Simulation summary

OFR2 gives cubic NbO<sub>2</sub> in Pa-3 a volume of 10.6 Å³/atom. In experiments on NbO2 (I41/a), the volume is 11.68 Å³/atom (diffraction).
Stillinger-Weber (force field) gives rhombohedral CdZn<sub>4</sub>S<sub>5</sub> in R3m a volume of 20.7 Å³/atom.
PET-OMAD-S (machine-learned potential) predicts that tetragonal AlMoPt<sub>6</sub> in P4/mmm has an energy of formation of -0.47 eV/atom.
rSCAN gives monoclinic Cd<sub>3</sub>Al<sub>2</sub>GaSb<sub>3</sub>Te<sub>3</sub> in Cm (remark: doubtful: it includes the strain energy of another functional's geometry) an energy of formation of -0.38 eV/atom.